Computed values

## Zn2CuNi [#47]
AM05 results
volume: 12 Å³/atom

## Al2Fe15Gd2 [#166]
PBE+U results
magnetic moment: 0.7 μB/atom

## LiNa2SbO4 [#187], (0001)-plane biaxial strain: +0.5%
HSE03 results
calculated band gap: 0.0 eV

## Ni6Co2Si3Ge [#156]
GGA-PBEsol results
lattice constant a: 3.886 Å
lattice constant c: 9.857 Å
density: 8.076 g/cm³
mean distance to the nearest neighbour: 2.310 Å
shortest distance from Si to its first shell of neighbours: 2.245 Å
longest distance from Si to its first shell of neighbours: 2.585 Å

## Ti2TaZrSi4 [#25]
GGA-PBEsol results
lattice constant a: 3.643 Å
lattice constant b: 7.583 Å
lattice constant c: 4.441 Å
density: 6.501 g/cm³
mean distance to the nearest neighbour: 2.612 Å

## Ba2BiPbS6 [C2/m]
r²SCAN results
density of states within about 0.2 eV of the Fermi level: 0.390 states/eV per atom

## 2H-WSe2, (0001)-plane biaxial strain: +2%
rev-vdW-DF2 results
volume: 22 Å³/atom
measured: unstrained WSe2 (P63/mmc): volume 20.26 Å³/atom (diffraction)

## ZnMg3Se4 [#187]
GGA-PBEsol results
hole mass (harmonic mean over directions): 0.234 m_e
shear modulus (Hill average): 16.50 GPa
Young's modulus (Hill average): 44.96 GPa
elastic constant C11: 77.00 GPa
elastic constant C12: 61.30 GPa

## MnW [#221]
LDA results
remark: not the ground state
density of states within about 0.2 eV of the Fermi level: 1.541 states/eV per atom
mean Fermi velocity: 2.931 10⁵ m/s
spin polarisation near the Fermi level: 19.04 %
largest spin moment on one atom: 0.139 μB

## ScGa2AlN4 [P-42m]
GGA-PBEsol results
hole mass (harmonic mean over directions): 1.633 m_e

## Al3PAsSb [#156]
PET-MAD-S 1.6 (machine-learned potential) results
formation energy: -0.5 eV/atom

## ScInZn3O6 [#160]
MACE-MPA-0 (machine-learned potential) results
bulk modulus: 129 GPa

## Ti2Si [#166]
GGA-PBE results
volume: 17 Å³/atom

## Cd2RbAsSe [#119]
PET-OMAD-S+D3(BJ) (machine-learned potential) results
formation energy: -0.3 eV/atom

## Ge4SSe3 [Pm], -2% biaxial strain in the (001) plane
PBE0 results
calculated band gap: 1.6 eV
measured: GeS0.25Se0.75 (alloy, Pnma): band gap 1.27 eV (nanostructure, diffuse reflectance)

## GaAgSTe [#39]
GGA-PBE results
formation energy: -0.3 eV/atom

## AlGaSc2Se6 [#8]
LDA results
remark: doubtful: the gap is so narrow that the bands may be crossed or inverted
calculated smallest direct gap: 0.469 eV

## InGaSeTe [R3m], +3% biaxial strain in the (0001) plane
PET-OMAD-S+D3(BJ) (machine-learned potential) results
energy relative to the unstrained cell: 12.89 meV/atom
mean in-plane stress, positive in tension: 2.336 GPa

## InAgBa6 [#187]
MACE-MPA-0 (machine-learned potential) results
lowest optical phonon at the zone centre (negative if imaginary): -37.04 cm⁻¹

## AlGaN2 [P3m1]
r²SCAN results
density: 4.742 g/cm³
mean distance to the nearest neighbour: 1.906 Å
lattice constant a: 3.145 Å
lattice constant c: 5.097 Å
mean distance from the Al site to its 4 nearest neighbours: 1.901 Å

## SnSiO4 [C2], +1.6% uniaxial strain along [010]
GGA-PBEsol results
longest distance from Sn to its first shell of neighbours: 1.945 Å
mean transverse strain: -0.585 %

## MnRb2O2 [#60]
r²SCAN results
largest spin moment on one atom: 4.330 μB

## AlCu [P-6m2], -1% uniaxial strain along [1-100]
LDA results
volume: 13 Å³/atom
measured: unstrained AlCu (C2/m): volume 14.03 Å³/atom (diffraction)

## GaIn5N6 [#156], [0001] axis strained uniaxially by -0.5%
GGA-PBE results
mean transverse strain: 0.135 %